Simulation summary

formula & space group & system & method & remark & result & measured \\
\hline
Al2BGa4P7 & R3m & - & MS-B86bl & - & calculated minimum direct energy gap 1.119 eV & - \\
chalcostibite CuSbS2 & Pnma & -1.6% uniaxial strain along [010] & TASK & - & calculated minimum direct energy gap 1.497 eV & unstrained CuSbS2 (orthorhombic chalcostibite, Pnma): smallest direct gap 1.41 eV (powder, UV-VIS-NIR diffuse reflectance) \\
rhombohedral Sb2Te3 & - & - & r2SCAN+D3(BJ) & - & calculated minimum direct energy gap 0.305 eV & - \\
LiO2Sc & I4_1/amd & - & evGW0@r2SCAN & - & calculated minimum direct energy gap 6.857 eV & - \\
ordered Ga0.625In0.375As & P3m1 & - & HSE & - & calculated minimum direct energy gap 0.624 eV & - \\
ordered Mg0.75Hg0.25S & P-43m & - & GAM & - & calculated minimum direct energy gap 2.182 eV & - \\
Sc5AgS8 & F-43m & - & HSE & - & calculated minimum direct energy gap 2.407 eV & - \\
AlSSi & R-3m & - & HLE17 & - & calculated minimum direct energy gap 2.168 eV & - \\
AlGa4InSb6 & P3m1 & -3% uniaxial deformation along [11-20] & r²SCAN & doubtful: the gap is so narrow that the bands may be crossed or inverted & calculated minimum direct energy gap 0.019 eV & - \\
Cd2Mg2Se5Zn & Imm2 & - & GGA-PBEsol & - & calculated minimum direct energy gap 1.248 eV & - \\
Al3As3In2P2 & Imm2 & pressure: 6 GPa & GGA-PBEsol & - & calculated minimum direct energy gap 1.085 eV & - \\
perovskite KO3Ta & - & initial space group: Pm-3m & DFT-LDA & - & calculated minimum direct energy gap 2.740 eV & smallest direct gap 4.35 eV (single crystal, spectroscopic ellipsometry) \\
LiScSe4Zn2 & I-42m & - & HISS & - & calculated minimum direct energy gap 3.671 eV; isotropic shear modulus μ (Hill approximation) 17.53 GPa; modulus of elasticity (Hill average) 47.09 GPa; elastic modulus C11 63.10 GPa; elastic modulus C12 43.13 GPa; elastic modulus C13 41.84 GPa & - \\
KAuCl2 & P63/mmc & - & HSE & - & calculated minimum direct energy gap 4.945 eV & - \\
BeHg6Te7 & R3m & - & HSE & - & calculated minimum direct energy gap 0.184 eV & - \\
Cl6RuZr & P31m & - & HSE & - & calculated minimum direct energy gap 3.084 eV & - \\